Simulation summary

We ran r2SCAN on AgCrHfS4 (space group P2/m, #10) and found that its largest on-site spin moment is 2.752 μ_B.
When Ag2Co2Ge2O7 (space group Ama2, #40) is calculated with r2SCAN, the largest on-site spin moment is 2.620 μ_B.
When MnBi2Te4 (space group R-3m, #166) is calculated with optB88-vdW, the largest on-site spin moment is 4.356 μ_B. As measured, it has an ordered moment of 4.04 μB (for Mn, 10 K, neutron powder diffraction).
When AgCrS2 (space group R3m) (spins alternating (10-11) planes) is calculated with PBE, the largest on-site spin moment is 2.967 μ_B. Experimentally, AgCrS2 (R3m) has an ordered moment of 2.66 μB (for Cr, 1.5 K, neutron powder diffraction).